Experiment gives TaN (phase not stated) a work function of 4.3 eV (film, approximate, gate metal). According to DFT-PBEsol, the (11-20) surface of θ-TaN (P-6m2) (5.9 Å film) has a workfunction of 4.45 eV.
Experimentally, ZrC (Fm-3m) has a work function of 3.8 eV. At the DFT-PBE level, the (001) surface plane of rock salt zirconium(IV) carbide (18.8 Å thick layer) shows a workfunction of 4.00 eV.
According to PBEsol+D3, the (110) surface plane of cubic Li3Cd (Fm-3m) (4.7 Å thick layer) has a workfunction of 3.10 eV.
In the lab, Ru (hcp, P63/mmc) shows a work function of 4.52 eV (photoelectric). At the DFT-PBE level, the (111) surface plane of fcc elemental ruthenium (15.4 Å thick layer) shows a workfunction of 4.90 eV.
In the lab, HfN (Fm-3m) shows a work function of 3.7 eV. At the DFT-PBEsol level, the (001) surface of rock-salt HfN (Fm-3m) (9.0 Å film) shows a workfunction of 2.25 eV.
According to DFT-PBEsol, the (110) surface plane of cubic ZrPtSi (F-43m) (4.3 Å thick layer) has a workfunction of 3.69 eV.
At the DFT-PBEsol level, a film, in (111) orientation, of platinum (Pt) (~14 Å thick, outermost Pt replaced by Au) shows a workfunction of 5.46 eV.
According to DFT-PBE, a sheet of HfTiTe10 (Amm2) (1 layer) (remark: doubtful) has a workfunction of 3.82 eV.
According to DFT-PBE, a film, in (001) orientation, of tantalum disilicide (TaSi2) (around 9 Å in thickness) has a workfunction of 4.34 eV.
At the DFT (LDA) level, a two-dimensional (2D) nanosheet of CdCl2-type cobaltous chloride (1L) shows a workfunction of 6.40 eV.
Measurements on WTe2 (Pmn21) find a work function of 4.9 eV ((001) face, laser ARPES). At the rev-vdW-DF2 level, a sheet of WTe2 (Pmn21) (2 layers) shows a workfunction of 4.65 eV.
According to optB88-vdW, the (110) surface of TiNbRu2 (Fm-3m) (8.7 Å film) has a workfunction of 4.26 eV.
According to DFT-PBEsol, the (100) surface plane of MnP-type nickel monogermanide (7.9 Å thick layer) has a workfunction of 4.69 eV.
According to DFT-r2SCAN, the (001) surface plane of FeB-type titanium monosilicide (Pnma) (9.9 Å thick layer) has a workfunction of 4.13 eV.
At the DFT-PBE level, the (100) surface plane of monoclinic W2MoSi6 (C2/m) (11.8 Å thick layer) shows a workfunction of 4.77 eV.
At the DFT-PBEsol level, the (10-10) surface plane of hexagonal TiNiGa (P-62m) (11.6 Å thick layer) shows a workfunction of 4.33 eV.
At the DFT-r2SCAN level, the (110) surface plane of monoclinic AgCuIn6 (C2/m) (3.9 Å thick layer) shows a workfunction of 4.26 eV.
According to optB88-vdW, the (11-20) surface plane of hexagonal PtCu (P-6m2) (8.2 Å thick layer) has a workfunction of 5.25 eV.
Experiment gives Pd (fcc (A1), Fm-3m) a work function of 4.99 eV. According to DFT-PBE, the (001) surface plane of palladium (Pd) (7.8 Å thick layer) has a workfunction of 5.10 eV.
At the vdW-DF-cx level, the (110) surface plane of B2 cobalt monoaluminide (Pm-3m) (12.0 Å thick layer) shows a workfunction of 5.01 eV.
According to DFT-PBE, the (100) surface plane of orthorhombic TiIrO4 (Cmmm) (12.8 Å thick layer) has a workfunction of 5.77 eV.
At the DFT-PBE level, the (100) surface plane of orthorhombic Ti3MoN2 (Imm2) (4.2 Å thick layer) shows a workfunction of 3.44 eV.
At the DFT-PBE level, the (11-20) surface plane of trigonal PtSeTe (P3m1) (7.8 Å thick layer) shows a workfunction of 4.93 eV.
At the r2SCAN+rVV10 level, the (001) surface plane of rock salt yttrium monoantimonide (Fm-3m) (15.3 Å thick layer) shows a workfunction of 4.17 eV.
According to DFT-PBE, the (100) surface plane of tetragonal LaCu2Si2 (I4/mmm) (8.2 Å thick layer) has a workfunction of 3.86 eV.
At the DFT-PBE level, the (100) surface of PdNiGe2 (Pmn21) (5.2 Å film) shows a workfunction of 4.35 eV.
According to DFT-PBEsol, the (100) surface of Ru3Pt (Imm2) (8.1 Å film) has a workfunction of 4.85 eV.
According to RPBE, the (100) surface plane of monoclinic CuMgS2 (C2/m) (13.3 Å thick layer) has a workfunction of 5.08 eV.
According to DFT-PBEsol, a (0001) film of Y (about 11 Å thick, with Zr for the outermost Y) has a workfunction of 3.99 eV.
According to vdW-DF-C09, the (110) surface plane of tetragonal PtCoGeSi (P4mm) (9.3 Å thick layer) has a workfunction of 4.97 eV.
Experimentally, In (tetragonal, In type, I4/mmm) has a work function of 4.08 eV. According to DFT (LDA), the (100) surface of In (I4/mmm) (11.5 Å film) has a workfunction of 4.18 eV.
At the DFT-r2SCAN level, the (0001) surface plane of trigonal Au2Ag (P-3m1) (14.1 Å thick layer) (remark: doubtful) shows a workfunction of 4.93 eV.